{"compound": "half-Heusler GdPdBi", "method": "GGA-PBEsol", "magnetic moment per atom [μB/atom]": 2.33}
{"compound": "Pb₂FeNbO₆", "space_group": "Fm-3m", "system": "+0.8% axial strain in the [110] direction", "method": "r²SCAN", "remark": "not the ground state", "magnetic moment per atom [μB/atom]": 0.50}
{"compound": "CaSmPd₂As₂", "space_group": "P-3m1", "method": "GGA-PBEsol", "magnetic moment per atom [μB/atom]": 0.85}
{"compound": "TiAlSe3", "space_group": "Pnma", "method": "HSE", "magnetic moment per atom [μB/atom]": 0.20}
{"compound": "Co₄Pd₃Ni₃", "space_group": "P3m1", "method": "vdW-DF2", "magnetic moment per atom [μB/atom]": 0.97}
{"compound": "MnFe₈Ni₃", "space_group": "Pmmm", "system": "at a pressure of 5 GPa", "method": "r²SCAN", "magnetic moment per atom [μB/atom]": 2.34}
{"compound": "Co2FeSi", "space_group": "Fm-3m", "method": "r²SCAN", "magnetic moment per atom [μB/atom]": 1.50, "experimental value": "saturation moment per atom = 1.492 μB (L2_1 Heusler, 5 K, SQUID magnetometry)"}
{"compound": "RhCo7", "space_group": "Fm-3m", "method": "LDA", "magnetic moment per atom [μB/atom]": 1.25}
{"compound": "ordered MnS₀.₅Se₀.₅", "space_group": "I4₁/amd", "method": "r²SCAN", "remark": "not the ground state", "magnetic moment per atom [μB/atom]": 2.50}
{"compound": "Mn₂HfWO₈", "space_group": "Cmmm", "method": "GGA-PBEsol", "magnetic moment per atom [μB/atom]": 0.67}
{"compound": "Fe7Co", "space_group": "Fm-3m", "method": "rVV10", "magnetic moment per atom [μB/atom]": 2.44}
{"compound": "HfZrCr₆N₈", "space_group": "Fmmm", "method": "GGA-PBEsol", "remark": "not the ground state", "magnetic moment per atom [μB/atom]": 0.97}
{"compound": "V₂IrNi₂Si₄", "space_group": "P3m1", "system": "+2% axial strain in the [0001] direction", "method": "LDA", "magnetic moment per atom [μB/atom]": 0.12}
{"compound": "Ti₃Co₅Al₂", "space_group": "P4/mmm", "method": "AM05", "magnetic moment per atom [μB/atom]": 0.20}
{"compound": "Sr2CrTaO6", "space_group": "Fm-3m", "system": "spins ferromagnetic", "method": "LAK", "magnetic moment per atom [μB/atom]": 0.30}
{"compound": "wolframite-type NiWO₄", "system": "(010)-plane biaxial strain: -2%", "method": "r²SCAN", "magnetic moment per atom [μB/atom]": 0.33}